Computed values

We ran r2SCAN meta-GGA on Mn2IrGe in P4/mmm and found that its maximum local moment m_max is 3.69 μ_B, its μ_0M_s is 0.00 T, its abs(P(EF)) is 0.0 % and its energy advantage of parallel spin alignment over the best alternative arrangement is -120.4 meV per magnetic atom.
We ran r²SCAN+U on Mn2TiO4 in Imma and found that its density is 4.51 g/cm3 and its energy relative to competing phases is 25 meV per atom. Measurements on Mn2TiO4 (β, cubic spinel, Fd-3m) find a density of 4.506 g/cm³ (X-ray density).
We ran GGA-PBE on BeZrO2S in C2221 and found that its incompressibility is 175 GPa.
We ran r2SCAN meta-GGA on OsSi₂AsP₃ in Cmc2₁, no. 36 and found that its theoretical direct gap Eg^dir is 1.29 eV.
When GaPt₂USi in P4/nmm, no. 129 is calculated with r2SCAN meta-GGA, the formation energy per atom is -0.80 eV per atom.
We ran r²SCAN+U, quasi-harmonic to first order on spinel MnLi₂Cl₄ and found that its average linear thermal expansion coefficient at 300 K (r2SCAN+U) is 30.8 ppm/°C and its Grüneisen γ (r²SCAN+U, 300 K) is 1.59.
When AuAgF₈ in C2/m, no. 12 is calculated with GGA-PBE, the formation energy per atom is -0.85 eV per atom.
When IrKO₄ in I4₁/a, no. 88 is calculated with r2SCAN meta-GGA, the maximum local moment m_max is 0.55 μ_B, the μ_0M_s is 0.00 T and the energy advantage of parallel spin alignment over the best alternative arrangement is -8 meV per magnetic atom.
We ran r²SCAN+rVV10 on Sn3Ge2Br8 in P3m1 and found that its formation energy per atom is -0.66 eV per atom.
We ran r²SCAN+U on CaNi3CoO8 in C2/m and found that its formation energy per atom is -1.31 eV per atom.
When Mn₂YH₄ in I4₁/a, no. 88 is calculated with r2SCAN meta-GGA, the net magnetic moment μ is 0.00 μB/atom.
When La₂BaSe₄ in I-42d, no. 122 is calculated with r²SCAN+rVV10, the density is 6.13 g/cm3, the energy relative to competing phases is -11 meV per atom and the cohesive energy of the solid is 5.45 eV per atom.
We ran r2SCAN meta-GGA on CaMnSi in I4/mmm (remark: the magnetic order is undecided) and found that its maximum local moment m_max is 3.87 μ_B, its μ_0M_s is 0.24 T, its abs(P(EF)) is 26 % and its energy advantage of parallel spin alignment over the best alternative arrangement is -196 meV per magnetic atom. Experimentally, CaMnSi (P4/nmm) has an ordered moment of 2.84 μB (powder, for Mn, neutron diffraction).
When Mn₃Rb₂F₆ in R-3m, no. 166 is calculated with r²SCAN+U (remark: the magnetic order is undecided), the net magnetic moment μ is 0.00 μB/atom.
When Ta₅SiC₄ in P-6m2, no. 187 (no spin) is calculated with GGA-PBE, the formation energy per atom is -0.56 eV per atom.
When ZnPdY in P-62m, no. 189 is calculated with r2SCAN meta-GGA, the density is 7.40 g/cm3, the energy relative to competing phases is 13 meV per atom, the cohesive energy of the solid is 3.99 eV per atom and the DOS(EF) is 0.72 per eV per atom.
We ran r2SCAN meta-GGA on U₂PN₅ in Cmc2₁, no. 36 and found that its V/N is 12.3 Å^3/atom.
We ran r2SCAN meta-GGA on BiTlO₂ in P3₁, no. 144 and found that its formation energy per atom is -0.92 eV per atom.
When ScFeCs₂O₄ in Pc, no. 7 is calculated with r²SCAN+U, the density is 4.45 g/cm3 and the energy relative to competing phases is 21 meV per atom.
We ran r²SCAN with spin-orbit coupling on SnCdTl₂Te₄ in I-42m, no. 121 (temperature: 300, doping: 20) and found that its electron conductivity effective mass m*c (n = 10²⁰ cm⁻³, T = 300 K) is 0.28 m_0, its maximum n-type power factor at 300 K (τ = 10 fs) is 10.5 μW/(cm K²), its doping-optimised n-type power factor along the most favourable axis at 300 K for a 10 fs scattering time is 11.1 μW/(cm K²), its conductivity effective mass at a hole concentration of 10²⁰ cm⁻³ and 300 K is 0.53 m_0, its power factor S²σ at optimal hole doping at 300 K for a relaxation time of 10 fs is 3.3 μW/(cm K²) and its p-type PF_max (best axis, 300 K, τ = 10 fs) is 4.3 μW/(cm K²).
We ran r²SCAN+U on FeMoO₅P in Imma, no. 74 and found that its formation energy per atom is -2.13 eV per atom.
When Pt₂CoNiO₆ in Cmmm, no. 65 is calculated with r²SCAN+U, the formation energy per atom is -0.94 eV per atom.
We ran r2SCAN meta-GGA on NaLi2AlF6 in R3 and found that its electronic contribution to the dielectric constant from r2SCAN is 1.90.
When VMnCu₂S₄ in P-42m, no. 111 is calculated with r2SCAN meta-GGA, the V/N is 20.6 Å^3/atom.